We ran LC-ωPBE on a neutral O-site vacancy in Ba2LaRuO6 in R-3, no. 148 (30-atom cell) (remark: not the ground state) and found that its calculated energy gap between occupied and unoccupied states is 5.639 eV, its total spin magnetic moment of the cell is 7 μB and its maximum spin magnetic moment on a single atom is 1.993 μB.

When the Li$_{Sc}$ defect in wolframite-type scandium niobate in P2/c (site fraction 1/8) is calculated with GGA-PBEsol, the substitutional energy is 8.7 eV.

We ran PET-OMAD-S (machine-learned potential) on the V$_{C}^{0}$ defect in Sc$_{2}$CS in R-3m (28-atom supercell, referenced to the pure elements) and found that its energy of formation is 1.1 eV.

We ran HSE12 on the (0001) surface of MgMn$_{2}$F$_{6}$ in R-3 (t$_{film}$ = 20.3 Å) and found that its maximum spin magnetic moment on a single atom is 4.465 μB.

We ran HISS on the (100) surface of Sr2MgZnBi4 in I-4m2 (6.8 Å film) and found that its workfunction is 4.3 eV.

When the (10-10) surface of Y$_{3}$IrPd$_{2}$Al$_{3}$ in P-62m (t$_{film}$ = 12.1 Å) is calculated with LDA, the density of states within about 0.2 eV of the Fermi energy is 0.697 states/eV per atom.

We ran mBEEF on Mo substituting for Cr in La2Cr2C3 in C2/m (1 in 8) (remark: doubtful: it includes the strain energy of another functional's geometry) and found that its substitutional energy is -0.2 eV.

When the Se$_{S}$ defect (3-fold site) in LaCuS$_{2}$ in P2$_{1}$/c (site fraction 1/16) is calculated with HSE, the calculated maximum gap around the Fermi energy is 2.117 eV and the calculated energy gap between occupied and unoccupied states is 2.117 eV.

When the V$_{Cs}^{0}$ defect in Cs$_{2}$KRhF$_{6}$ in Fm-3m (supercell of 40 atoms) is calculated with vdW-DF2, the total spin magnetic moment of the cell is 1 μB and the maximum spin magnetic moment on a single atom is 0.189 μB.

We ran r²SCAN on ordered Cs$_{0.75}$Rb$_{0.25}$BiH in P1 and found that its ΔE$_{mix}$ vs. C2/m CsBiH and C2/m RbBiH is 2.888 meV/atom.

We ran PET-OMAD-S+D3(BJ) (machine-learned potential) on a sheet of HfSn2S6 in P-31m (3 layers) and found that its energy of cleavage is 0.5 J/m^2.

When the Si$_{Ge}$ defect in Mg$_{2}$YCu$_{2}$Ge$_{2}$ in R-3m (site fraction 1/14) is calculated with r²SCAN+rVV10+SOC, the density of states within about 0.4 eV of the Fermi energy is 0.189 states/eV per atom.

When the Ru$_{Nb}$ defect in Nb$_{4}$O$_{5}$ in P4$_{2}$/nmc (site fraction 1/16) is calculated with HSE (remark: doubtful: it includes the strain energy of another functional's geometry), the substitutional energy is 3.3 eV.

We ran SevenNet-l3i5 (machine-learned potential) on TaMoSe$_{4}$ in Cm (remark: doubtful: it includes the strain energy of another functional's geometry) and found that its ΔE$_{f}$ is -0.7 eV per atom.

We ran HSE on Si substituting for Al in Sc2Co3Al in R-3m (1 in 4) and found that its density of states within about 0.4 eV of the Fermi energy is 0.617 states/eV per atom.

When the (010) surface of InAl$_{2}$B$_{2}$As$_{5}$ in Cm (t$_{film}$ = 5.6 Å) is calculated with HISS, the conduction band minimum below the vacuum level is 4.8 eV.

When the Ti$_{Ru}^{0}$ defect (next to 4 Al, 1 Nb and 3 Ti) in Ti$_{2}$NbRu$_{6}$Al$_{3}$ in C2/m (24-atom supercell, referenced to the pure elements) is calculated with optB88-vdW (remark: doubtful: it includes the strain energy of another functional's geometry), the energy of formation is 0.9 eV.

We ran PET-OMat-S (machine-learned potential) on Rh$_{3}$NiAl$_{6}$ in P3m1 and found that its shear modulus (VRH average) is 57.61 GPa, its Hill-averaged Young's modulus is 151.9 GPa, its elastic stiffness constant C$_{11}$ is 211.2 GPa, its elastic stiffness constant C$_{12}$ is 103.8 GPa, its elastic stiffness constant C$_{13}$ is 96.36 GPa and its elastic stiffness constant C$_{33}$ is 242.7 GPa.

We ran HSE06+D3 on AuAlClBr$_{3}$ in P1 and found that its calculated minimum direct energy gap is 4.670 eV.

We ran r²SCAN on ordered Mg$_{0.5}$Cd$_{0.5}$Pt$_{2}$Ga in Cmmm and found that its density of states within about 0.4 eV of the Fermi energy is 0.258 states/eV per atom.

When the (11-20) surface of NiGeO$_{3}$ in R-3 (t$_{film}$ = 7.4 Å) is calculated with HSE, the specific surface energy is 1.5 J/m^2.

When the v$_{Mo}^{0}$ defect (site 3 of 3) in V$_{3}$Mo$_{5}$N$_{8}$ in P-3m1 (supercell of 32 atoms) is calculated with r²SCAN+SOC, the density of states within about 0.4 eV of the Fermi energy is 0.465 states/eV per atom.

When NbW$_{3}$S$_{6}$Te$_{2}$ in P3m1 is calculated with rVV10, the density of states within about 0.4 eV of the Fermi energy is 0.300 states/eV per atom.

When CdI2-type silicon disulfide is calculated with LDA, the mean atomic volume is 17 Å³ per atom. Experimentally, SiS2 (I-42d) has a volume of 21.34 Å³/atom (diffraction).

When the Pb$_{Si}$ defect in L12 trinickel silicide (site fraction 1/8) is calculated with r²SCAN, the length of lattice vector a is 3.505 Å, the avg. dopant–NN distance (12 neighbors) is 2.590 Å and the volume change per atom is 3.577 %.

We ran GGA-PBEsol on the Co$_{Cu}$ defect (site 2 of 2) in Zr$_{2}$PdNiCu$_{2}$In$_{2}$ in P-4m2 (site fraction 1/8) and found that its density of states within about 0.4 eV of the Fermi energy is 0.466 states/eV per atom, its spin polarization P close to the Fermi level is -1.86 %, its total spin magnetic moment of the cell is 1.484 μB and its maximum spin magnetic moment on a single atom is 1.216 μB.

We ran HISS on the (11-20) surface of BaSrTe2 in R3m (7.0 Å film) and found that its conduction band minimum below the vacuum level is 2.1 eV.

We ran MACE-MPA-0 (machine-learned potential) on Y$_{2}$Pd$_{5}$SiGe in P4mm and found that its bulk modulus is 119 GPa.

When Zn substituting for Al in MnAl12 in Im-3 (1 in 24) is calculated with HSE (remark: doubtful: it includes the strain energy of another functional's geometry), the substitutional energy is 0.3 eV.

When the (010) surface of AgIn5 in Cmmm (19.6 Å film) is calculated with r²SCAN (remark: doubtful), the density of states within about 0.2 eV of the Fermi energy is 0.360 states/eV per atom.

When the (110) surface of CuInSn in F-43m (t$_{film}$ = 13.4 Å) is calculated with r²SCAN, the calculated energy band gap is 0.0 eV.

We ran GGA-PBEsol on Pt$_{3}$Ni in I4/mmm and found that its length of lattice vector a is 3.827 Å, its c is 7.641 Å, its ρ$_{calc}$ is 19.11 g/cc, its mean nearest-neighbor separation is 2.704 Å and its shortest interatomic distance is 2.704 Å.